First-principles data

HfSn3O8 in Pmmm, neutral Sn vacancy (site 3 of 3), 24-atom cell; HSEsol; theoretical widest gap near the Fermi level: 1.700 eV; theoretical gap between filled and empty levels: 0.000 eV; net spin moment of the cell: 3.999 μB; largest spin moment on one atom: 0.544 μB
monoclinic Mo₄Se₅S₃ in Cm, No. 8; r²SCAN+rVV10; theoretical widest gap near the Fermi level: 0.932 eV; theoretical gap between filled and empty levels: 0.932 eV
inverse spinel MgGa₂O₄ in Imma, No. 74, neutral point defect Hᵢ, 28-atom cell; GGA-PBE; theoretical widest gap near the Fermi level: 2.495 eV; theoretical gap between filled and empty levels: 0.000 eV
MgZn3O4 in Pmm2, P substituting for O (next to 1 Mg and 3 Zn), 1 in 16; HSE06@PBE (remark: doubtful); theoretical widest gap near the Fermi level: 1.046 eV; vs experiment: Mg0.25Zn0.75O (alloy, wurtzite, P63mc): band gap 3.8 eV (film, 300 K, optical absorption)
orthorhombic ScInN₂ in Pmm2, No. 25, point defect Pb_In (site 1 of 3), 1 in 6; LAK; theoretical widest gap near the Fermi level: 0.820 eV; theoretical gap between filled and empty levels: 0.000 eV
rhombohedral Sc₃AlN₄ in R3̄m, No. 166, point defect Sn_Al, 1 in 4; GGA-PBE; theoretical widest gap near the Fermi level: 0.406 eV; theoretical gap between filled and empty levels: 0.000 eV
Si2N2O in Cmc21; GGA-PBE; theoretical widest gap near the Fermi level: 5.278 eV; theoretical gap between filled and empty levels: 5.278 eV
orthorhombic SnSiO₄ in Cmmm, No. 65, neutral point defect Liᵢ, 24-atom cell; SCAN; theoretical widest gap near the Fermi level: 2.870 eV; theoretical gap between filled and empty levels: 0.000 eV
triclinic Ga₆P₃Sb₂As in P1, No. 1; r²SCAN+D4; theoretical widest gap near the Fermi level: 0.767 eV; theoretical gap between filled and empty levels: 0.767 eV
ZnN2O6 in Pa-3; GGA-PBEsol; theoretical widest gap near the Fermi level: 3.378 eV; theoretical gap between filled and empty levels: 3.378 eV
monoclinic YScTa₂O₈ in P2, No. 3; PBE0; theoretical widest gap near the Fermi level: 6.580 eV; theoretical gap between filled and empty levels: 6.580 eV
trigonal CdZnS₂ in P3m1, No. 156; vdW-DF-cx; theoretical widest gap near the Fermi level: 1.421 eV; theoretical gap between filled and empty levels: 1.421 eV